ordered Sn0.5Si0.5O2 [No. 4] by PBEsol → average electron effective mass 0.59 mₑ
ordered AlP0.5As0.5 [No. 8] by r2SCAN (remark: doubtful) → average electron effective mass 0.32 mₑ
InGa4N5 [R3m], +3% biaxial strain in the (0001) plane, other dimensions held by PBEsol → average electron effective mass 0.07 mₑ
ScGaO3 [R3c] by LDA → average electron effective mass 0.49 mₑ
CoF2, freestanding sheet by PBEsol (remark: doubtful: the gap is so narrow that the bands may be inverted) → average electron effective mass 4.09 mₑ
Ti2CaBaO6 [No. 123], under +3.6% shear between [110] and [001] by PBE → average electron effective mass 0.60 mₑ
defect chalcopyrite Ga2CdSe4 [No. 82] by PBE → average electron effective mass 0.14 mₑ; vs experimental value: electron mass 0.14 m_e (single crystal, 13 K, analysis of measured exciton spectra)
H2ZnSO5 [No. 2], (100) biaxial strain, ε = -3.6% by LDA → average electron effective mass 0.50 mₑ
B2NP [No. 187] by r2SCAN+D3(BJ) → average electron effective mass 0.12 mₑ
Cs2AgTaS4 [Fddd] by r2SCAN (remark: doubtful) → average electron effective mass 3.35 mₑ
Ga2InPAs2 [No. 44], (001) plane strained biaxially by -3%, remaining dimensions unchanged by PBEsol → average electron effective mass 0.05 mₑ
TiPbLa2O6 [No. 148], (0001) biaxial strain, ε = +1.2% by PBE (remark: doubtful) → average electron effective mass 2.93 mₑ
ordered Cd0.5Zn0.5Se [No. 115] by r2SCAN → average electron effective mass 0.11 mₑ
TiZrHfPb3O9 [No. 156], (0001) biaxial strain, ε = -1% by r2SCAN (remark: doubtful) → average electron effective mass 1.41 mₑ
ScBN2 [No. 160] by mBJ → average electron effective mass 1.47 mₑ
ordered In0.5Sc0.5N [No. 156] by PBEsol → average electron effective mass 0.21 mₑ
Cu4Cl3Br [P3m1] by PBE → average electron effective mass 0.17 mₑ
WSSe [No. 164], uniaxial strain ∥ [11-20]: -1% by GFN1-xTB (tight binding) (remark: doubtful) → average electron effective mass 0.67 mₑ
ordered MoS0.5Se1.5 [No. 164], (0001) biaxial strain, ε = -1.5% by PBE+D3(BJ) → average electron effective mass 0.53 mₑ
ZnSnO2 [P4mm] by LDA (remark: doubtful) → average electron effective mass 0.33 mₑ
ordered AlP0.375As0.625 [No. 6] by PBEsol → average electron effective mass 0.31 mₑ
Zn2BeS2Te [No. 44] by PBE → average electron effective mass 0.20 mₑ
AuAlO2 [R-3m] by revPBE → average electron effective mass 0.52 mₑ
GaScMgO4 [No. 160], uniaxial strain ∥ [0001]: +1.5% by LDA → average electron effective mass 0.41 mₑ